Calculated properties

Calculations on Ba(PF6)2 [P-421m] with DD-r²SCANH with spin-orbit coupling yield a computed energy band gap of 15.00 eV.
Calculations on Nb2Ni7Si5 [I4/mmm, tetragonal] with r2SCAN yield a computed energy band gap of 0.00 eV.
With r2SCAN, we obtain for LuZn5 [P6/mmm, hexagonal] a computed energy band gap of 0.00 eV.
With r²SCAN+D4, we obtain for GaTeI7 [Cm, monoclinic] a computed energy band gap of 1.20 eV.
Calculations on RbFeCl4 [R3] with r²SCAN+U+rVV10 yield a computed energy band gap of 1.61 eV.
Calculations on CoB2 [Pnma] (no spin) with r2SCAN yield a computed energy band gap of 0.00 eV.
With HSE06, we obtain for delafossite-type CuNbN2 a computed energy band gap of 1.16 eV. As measured, it has an optical gap of 1.3 eV (optical absorption onset).
Calculations on Pb2O3 [P6_3, hexagonal] with HSE06 yield a computed energy band gap of 2.23 eV.